Calculated properties

Al2PSb in Pmm2, orthorhombic | PBE0 | calculated maximum bandgap in the neighbourhood of the Fermi energy: 1.531 eV | calculated E_gap (HOMO-LUMO): 1.531 eV
Al2AsSb in P-4m2, tetragonal | PBEsol+D3(BJ) | calculated maximum bandgap in the neighbourhood of the Fermi energy: 1.032 eV | calculated E_gap (HOMO-LUMO): 1.032 eV
β-silicon nitride in P63/m, hexagonal, Sb on the Si site, 1 in 12 | DFT-PBEsol | calculated maximum bandgap in the neighbourhood of the Fermi energy: 1.843 eV | calculated E_gap (HOMO-LUMO): 0.000 eV [experimental value: undoped Si3N4 (amorphous): band gap = 5.0 eV (stoichiometric)]
In2BAlN4 in I-4, tetragonal, Cd on the In site (site 2 of 2), 1 in 10 | HSE06+D3(BJ) | calculated maximum bandgap in the neighbourhood of the Fermi energy: 1.613 eV | calculated E_gap (HOMO-LUMO): 0.345 eV | total magnetization of the cell: 1 μ_B | largest local magnetic moment (spin contribution): 0.122 μ_B
ZnSiO3 in R32, Ga substituting for Si, 25% Ga | AM05 | calculated maximum bandgap in the neighbourhood of the Fermi energy: 2.800 eV | calculated E_gap (HOMO-LUMO): 0.000 eV
kesterite Cu2ZnSnSe4 in I-4, Al substituting for Sn, 1 in 4 | optB88-vdW | calculated maximum bandgap in the neighbourhood of the Fermi energy: 0.442 eV | calculated E_gap (HOMO-LUMO): 0.000 eV [experimental value: undoped Cu2ZnSnSe4 (tetragonal, I-4): band gap = 1.0 eV]
MgCdGa2Al2O8 in Imm2, orthorhombic | DFT-HSE06 | calculated maximum bandgap in the neighbourhood of the Fermi energy: 4.560 eV | calculated E_gap (HOMO-LUMO): 4.560 eV
C3Si in P3m1, trigonal, As on the Si site, 1 in 9 | DFT-r2SCAN | calculated maximum bandgap in the neighbourhood of the Fermi energy: 1.474 eV | calculated E_gap (HOMO-LUMO): 0.000 eV
marcasite-type RuP2 in Pnnm | DFT-PBE | calculated maximum bandgap in the neighbourhood of the Fermi energy: 0.495 eV | calculated E_gap (HOMO-LUMO): 0.495 eV [experimental value: optical gap = 0.8 eV (298 K)]
zinc-blende aluminum arsenide in F-43m, cubic | r2SCAN+rVV10 | calculated maximum bandgap in the neighbourhood of the Fermi energy: 1.792 eV | calculated E_gap (HOMO-LUMO): 1.792 eV [experimental value: band gap = 2.16 eV]
WS2 (tungsten disulphide), neutral W on the S site in a sheet, 36-atom cell | HSE06@PBE (remark: doubtful) | calculated maximum bandgap in the neighbourhood of the Fermi energy: 1.165 eV
GeSi5N8 in Pm, monoclinic, neutral Ge on the Si site (site 4 of 5), 28-atom cell | HSE06@PBE | calculated maximum bandgap in the neighbourhood of the Fermi energy: 5.526 eV | calculated E_gap (HOMO-LUMO): 5.526 eV
WMoS2Se2 in P-6m2, hexagonal, neutral Se on the S site, 24-atom cell | HSE06@PBE | calculated maximum bandgap in the neighbourhood of the Fermi energy: 1.269 eV | calculated E_gap (HOMO-LUMO): 1.269 eV [experimental value: WMoS2Se2 (alloy, P63/mmc): optical gap = 1.74 eV (nanostructure, UV-Vis absorbance)]
PdP2 (palladium diphosphide) in C2/c, monoclinic | DFT (LDA) | calculated maximum bandgap in the neighbourhood of the Fermi energy: 0.311 eV | calculated E_gap (HOMO-LUMO): 0.311 eV [experimental value: band gap = 0.65 eV]
AlInGa2S6 in R3, rhombohedral, neutral In on the Ga site (site 1 of 2), 30-atom cell | HSEsol (remark: doubtful) | calculated maximum bandgap in the neighbourhood of the Fermi energy: 2.354 eV | calculated E_gap (HOMO-LUMO): 2.354 eV
Sc3InN4 in Pm-3m, cubic, neutral In on the Sc site, 32-atom cell | DFT-PBEsol | calculated maximum bandgap in the neighbourhood of the Fermi energy: 0.398 eV | calculated E_gap (HOMO-LUMO): 0.398 eV
InGaSSe, two-dimensional (2D) nanosheet | HSE06@PBE | calculated maximum bandgap in the neighbourhood of the Fermi energy: 2.370 eV | calculated E_gap (HOMO-LUMO): 2.370 eV
Ta3NbN4O4 in Cm, monoclinic | revTPSS | calculated maximum bandgap in the neighbourhood of the Fermi energy: 2.059 eV | calculated E_gap (HOMO-LUMO): 2.059 eV
InGa2N3 in P63mc, hexagonal | HSEsol | calculated maximum bandgap in the neighbourhood of the Fermi energy: 1.738 eV | calculated E_gap (HOMO-LUMO): 1.738 eV
Hf3S4Se2 in P-3m1, neutral Cu interstitial, 36-atom cell | AM05 | calculated maximum bandgap in the neighbourhood of the Fermi energy: 0.263 eV | calculated E_gap (HOMO-LUMO): 0.000 eV
Sr2ZrTiO6 in I4/m, Ba substituting for Sr, 1 in 6 | PBEsol0 | calculated maximum bandgap in the neighbourhood of the Fermi energy: 4.766 eV | calculated E_gap (HOMO-LUMO): 4.766 eV
RbCuO in I4/mmm, tetragonal, N on the O site, 8.33% N | PBE+U+D3(BJ) (remark: doubtful) | calculated maximum bandgap in the neighbourhood of the Fermi energy: 0.819 eV
Al3GaN4 in Pm-3m, cubic, neutral interstitial H atom, 32-atom cell | revPBE | calculated maximum bandgap in the neighbourhood of the Fermi energy: 2.023 eV | calculated E_gap (HOMO-LUMO): 0.000 eV [experimental value: Al0.75Ga0.25N (alloy, wurtzite, P63mc): band gap = 5.25 eV (film, 300 K, deep-UV photoluminescence)]
InGa2AlP4 in P-4m2, tetragonal, neutral Ga on the In site, 32-atom cell | DFT-PBEsol | calculated maximum bandgap in the neighbourhood of the Fermi energy: 1.367 eV | calculated E_gap (HOMO-LUMO): 1.367 eV